DFT results

When Sr$_{4}$Al$_{6}$O$_{12}$Te sodalite is calculated with LC-ωPBE (remark: without LO-TO splitting), the top optical phonon is 954 cm⁻¹.
We ran PET-MAD-S 1.6 (machine-learned potential) on ZrV4Mo (space group F-43m) (remark: without LO-TO splitting) and found that its top optical phonon is 317 cm⁻¹.
We ran PET-OMat-S (machine-learned potential) on rhombohedral Cd$_{3}$HgTe$_{4}$ (space group R3m, rhombohedral) (+1.5% uniaxial strain along [1-100]) (remark: without LO-TO splitting) and found that its top optical phonon is 144 cm⁻¹.
We ran HSE06 hybrid DFT on tetragonal MgPt$_{2}$In (space group P4/mmm, tetragonal) (remark: without LO-TO splitting) and found that its top optical phonon is 321 cm⁻¹.
We ran r2SCAN meta-GGA on orthorhombic GeSi$_{5}$ (space group Cmc2$_{1}$, orthorhombic) (remark: without LO-TO splitting) and found that its top optical phonon is 526 cm⁻¹.
When triclinic H$_{3}$F$_{2}$ (space group P1, triclinic) (at 4.5 GPa) is calculated with rVV10 (remark: without LO-TO splitting), the top optical phonon is 4380 cm⁻¹.
We ran MACE-MPA-0 (machine-learned potential) on monoclinic Ga$_{3}$Al$_{2}$As$_{3}$P$_{2}$ (space group Cm, monoclinic) (+2.25% shear strain between [001] and [010]) (remark: without LO-TO splitting) and found that its top optical phonon is 410 cm⁻¹.
When tetragonal Au$_{2}$BrI (space group P$\bar{4}$2$_{1}$m, tetragonal) (at 2 GPa) is calculated with PET-MAD-S 1.6+D3(BJ) (machine-learned potential) (remark: without LO-TO splitting), the top optical phonon is 238 cm⁻¹.
We ran r2SCAN meta-GGA on MgV2S6 (space group C2/m) (-3% biaxial strain in the (001) plane) (remark: without LO-TO splitting) and found that its top optical phonon is 555 cm⁻¹.
When η-AuSn$_{4}$ (space group Ccce, orthorhombic) (-0.8% uniaxial strain along [100]) is calculated with PET-OMAD-S (machine-learned potential) (remark: without LO-TO splitting), the top optical phonon is 140 cm⁻¹.
When rhombohedral LaScIn$_{2}$O$_{6}$ (space group R$\bar{3}$, rhombohedral) (+1.6% uniaxial strain along [11-20], other dimensions held) is calculated with GGA-PBEsol (remark: without LO-TO splitting), the top optical phonon is 568 cm⁻¹.
We ran GGA-PBEsol on fluorite-type PtSn2 (space group Fm-3m) (remark: without LO-TO splitting) and found that its top optical phonon is 145 cm⁻¹.
When MgTe (space group R-3m) is calculated with HSE06+D3 (remark: without LO-TO splitting), the top optical phonon is 260 cm⁻¹.
When β-GaSe (space group P6$_{3}$/mmc, hexagonal) is calculated with r2SCAN+D3(BJ) (remark: without LO-TO splitting), the top optical phonon is 311 cm⁻¹. As measured, it has a highest zone-centre phonon of 306.4 cm⁻¹ (hexagonal layered (beta), single crystal, Raman scattering).
We ran HSE06 hybrid DFT on EuRhSi (space group P4/nmm) (remark: doubtful: it relaxed to a cell whose proportions differ from the given one's by over 8%; without LO-TO splitting) and found that its top optical phonon is 362 cm⁻¹.
We ran PBEsol+D3(BJ)-ATM on K3H2Cl (space group P-3m1) (remark: without LO-TO splitting) and found that its top optical phonon is 754 cm⁻¹.
When hcp Fe (space group P6$_{3}$/mmc, hexagonal) (+1.5% shear strain between [0001] and [1-100]) is calculated with r2SCAN meta-GGA (remark: without LO-TO splitting), the top optical phonon is 339 cm⁻¹.
We ran r2SCAN+D3(BJ) on GeSbSe3 (space group R-3) (+1% uniaxial strain along [1-100], other dimensions held) (remark: without LO-TO splitting) and found that its top optical phonon is 322 cm⁻¹.
When SrLaNS (space group R3m) is calculated with PET-MAD-S 1.6 (machine-learned potential) (remark: without LO-TO splitting), the top optical phonon is 376 cm⁻¹.
We ran GGA-PBEsol on tetragonal Ag$_{2}$ZnI$_{4}$ (space group I$\bar{4}$, tetragonal) (remark: without LO-TO splitting) and found that its top optical phonon is 180 cm⁻¹.
When Mn2OsSi (space group Pmmm) is calculated with PET-OMat-S (machine-learned potential) (remark: without LO-TO splitting), the top optical phonon is 355 cm⁻¹.
When rhombohedral CsBr (space group R3m, rhombohedral) is calculated with PET-OMAD-S (machine-learned potential) (remark: without LO-TO splitting), the top optical phonon is 87 cm⁻¹. In the lab, CsBr (Pm-3m) shows a highest zone-centre phonon of 76.39 cm⁻¹ (measured phonon dispersion).
When rhombohedral La$_{6}$MoO$_{12}$ (space group R$\bar{3}$, rhombohedral) is calculated with GGA-PBEsol (remark: without LO-TO splitting), the top optical phonon is 710 cm⁻¹.
When Nb3Au (space group Pm-3n) (+1.5% biaxial strain in the (111) plane) is calculated with GGA-PBEsol (remark: without LO-TO splitting), the top optical phonon is 231 cm⁻¹.